Computed values

formula	space group	system	functional	result	experimental value
ordered Hf0.5Ti0.5Fe2	F-43m, cubic	-	SevenNet-0 (machine-learned potential)	lowest Γ-point phonon frequency excluding acoustic modes (imaginary reported as negative) 106.5 1/cm	-
Ti5Co	P4/mmm, tetragonal	-	PBEsol	lowest Γ-point phonon frequency excluding acoustic modes (imaginary reported as negative) 100.5 1/cm	-
α-cristobalite germanium(IV) oxide	-	-	r2SCAN	lowest Γ-point phonon frequency excluding acoustic modes (imaginary reported as negative) 71.52 1/cm; average electronic part of the relative permittivity 2.776; n∞ (orientational average) 1.666; extraordinary minus ordinary refractive index -0.005	GeO2 (P42/mnm): electronic permittivity = 4.4 (along c); GeO2 (amorphous): refractive index = 1.608 (at 589 nm, 293 K); GeO2 (hexagonal, P3121): size of the birefringence = 0.04
RbNaCdO2	C2/m, monoclinic	-	MACE-MPA-0 (machine-learned potential)	lowest Γ-point phonon frequency excluding acoustic modes (imaginary reported as negative) 36.18 1/cm	-
MgCd3Hg2S6	P3m1, trigonal	-	r2SCAN	lowest Γ-point phonon frequency excluding acoustic modes (imaginary reported as negative) 20.31 1/cm	-
LaNiO4	P-1, triclinic	under uniaxial strain of -1% in the [001] direction	PET-OMat-S (machine-learned potential)	lowest Γ-point phonon frequency excluding acoustic modes (imaginary reported as negative) 94.65 1/cm	-
reidite (zirconium(IV) silicate)	-	+1.6% biaxial strain parallel to (001)	PBEsol	lowest Γ-point phonon frequency excluding acoustic modes (imaginary reported as negative) 194.4 1/cm	-
ordered Ba0.5Sr0.5SeO3	R-3, rhombohedral	-	r2SCAN	lowest Γ-point phonon frequency excluding acoustic modes (imaginary reported as negative) 71.10 1/cm; average electronic part of the relative permittivity 3.015; n∞ (orientational average) 1.736; extraordinary minus ordinary refractive index -0.135	-
ordered In0.6Al0.4As0.2Sb0.8	R3m, rhombohedral	-	optPBE-vdW	lowest Γ-point phonon frequency excluding acoustic modes (imaginary reported as negative) 25.32 1/cm	-
InVO4	Cmcm	+0.75% biaxial strain in the (100) plane	PBEsol	lowest Γ-point phonon frequency excluding acoustic modes (imaginary reported as negative) 102.6 1/cm; average electronic part of the relative permittivity 4.148; n∞ (orientational average) 2.037	-
Rb2WOCl5	I4mm	+1.5% uniaxial strain along [001], other dimensions held	PET-OMat-S (machine-learned potential)	lowest Γ-point phonon frequency excluding acoustic modes (imaginary reported as negative) -33.47 1/cm	-
ordered Mg0.25Cd0.75Te0.75Se0.25	R3m, rhombohedral	-	PBEsol	lowest Γ-point phonon frequency excluding acoustic modes (imaginary reported as negative) 34.84 1/cm	-
In3AlP3Bi	Cm, monoclinic	-	GAM	lowest Γ-point phonon frequency excluding acoustic modes (imaginary reported as negative) 29.82 1/cm	-
Cs3FI2	P-3m1	-	PBEsol	lowest Γ-point phonon frequency excluding acoustic modes (imaginary reported as negative) 32.52 1/cm; average electronic part of the relative permittivity 2.923; n∞ (orientational average) 1.710; extraordinary minus ordinary refractive index 0.026	-
PdSe2	Pa-3	at 16 GPa	PBEsol	lowest Γ-point phonon frequency excluding acoustic modes (imaginary reported as negative) 46.53 1/cm	-
LiRuF6	P312, trigonal	+2.4% biaxial strain parallel to (0001)	PBEsol	lowest Γ-point phonon frequency excluding acoustic modes (imaginary reported as negative) 112.0 1/cm	-